Calculated properties

Task: estimate the AM05 result for Y3GeN3O2 (Fmm2, no. 42).
Answer: calculated direct band gap 2.401 eV

Experimentally, ZrTiO4 (alloy, Pbcn) has a band gap of 3.65 eV (diffuse reflectance at room temperature).
Task: estimate the HSE result for ZrTiO4 (C2/m).
Answer: calculated direct band gap 4.616 eV

Task: estimate the HSE06@PBE result for GaAl5PSb4As (Pm, no. 6).
Answer: calculated direct band gap 1.056 eV

Q: What does HSE give for Sc2In3GaN6 (Cm, no. 8) (+2.4% biaxial strain in the (001) plane)?
A: The calculated direct band gap is 2.246 eV.

In the lab, AlN (F-43m) shows a smallest direct gap of 5.93 eV (film, spectroscopic ellipsometry).
Task: estimate the rev-vdW-DF2 result for AlN (P63/mmc).
Answer: calculated direct band gap 2.595 eV

Task: estimate the HSE06@PBE result for CsNaTa2O6 (P4/mmm, no. 123).
Answer: calculated direct band gap 4.003 eV

Task: estimate the GGA-PBEsol result for a two-dimensional crystal of Mg3Pb2SiCl18.
Answer: calculated direct band gap 1.702 eV

Measurements on unstrained SnO2 (P42/mnm) find a band gap of 3.6 eV (bulk).
Task: estimate the HSE result for SnO2 (P42/mnm, no. 136) (on the lattice of RuO2).
Answer: calculated direct band gap 4.463 eV

Q: What does GGA-PBE give for ScGe2SbS5 (P3m1, no. 156)?
A: The calculated direct band gap is 0.834 eV.

Task: estimate the GGA-PBE result for a two-dimensional crystal of InGaSe2 (+0.8% uniaxial strain in its plane, at right angles to a shortest lattice vector).
Answer: calculated direct band gap 1.464 eV

Q: What does HSE06@PBE give for HfZrO4 (Pc, no. 7) (+2.25% biaxial strain in the (010) plane, other dimensions held)?
A: The calculated direct band gap is 5.970 eV.

Q: What does PW91 give for Cs2Ge2Cl3Br3 (P-4m2)?
A: The calculated direct band gap is 0.905 eV.

Task: estimate the GW (G0W0@PBEsol) result for Sc2InN3 (P-3m1, no. 164).
Answer: calculated direct band gap 3.293 eV

Q: What does r²SCAN give for a two-dimensional crystal of MoSeTe?
A: The calculated direct band gap is 1.492 eV.

Q: What does GGA-PBEsol give for BaAlSiH (P3m1, no. 156) (+2% biaxial strain in the (10-10) plane)?
A: The calculated direct band gap is 1.068 eV.

Q: What does PBE0 give for HfSiO4 (C2, no. 5) (on the lattice of GeSiO4)?
A: The calculated direct band gap is 7.259 eV.

Task: estimate the GGA-PBE result for In2GaAlO6 (P-6m2, no. 187) (at 6 GPa).
Answer: calculated direct band gap 2.172 eV

Q: What does GGA-PBE give for Si2GeSn (P-4m2, no. 115) (+2% biaxial strain in the (001) plane) (remark: doubtful: the gap is so narrow that the bands may be crossed or inverted)?
A: The calculated direct band gap is 0.062 eV.

Task: estimate the GGA-PBE result for Ta3NbN4O4 (Cm, no. 8).
Answer: calculated direct band gap 2.225 eV

Experimentally, unstrained Se (P3221) has a smallest direct gap of 1.95 eV (at an unstated temperature).
Task: estimate the optB88-vdW result for Se (P3121, no. 152) (-1% uniaxial strain along [0001]).
Answer: calculated direct band gap 0.654 eV

In the lab, unstrained Ge2Sb2Te5 (hexagonal, P-3m1) shows an optical gap of 0.5 eV.
Task: estimate the optB88-vdW result for hexagonal Ge2Sb2Te5 (+2% uniaxial strain along [11-20]).
Answer: calculated direct band gap 0.394 eV

Q: What does DFT-LDA give for ScTaO4 (P-4m2, no. 115) (on the lattice of YTaO4)?
A: The calculated direct band gap is 2.755 eV.

Q: What does rVV10 give for GeSb2S2Te2 (R3m, no. 160) (+1% biaxial strain in the (0001) plane)?
A: The calculated direct band gap is 0.571 eV.

Q: What does PBE0@PBE give for SrZrO3 (Pnma, no. 62) (-2% uniaxial strain along [010])?
A: The calculated direct band gap is 6.447 eV.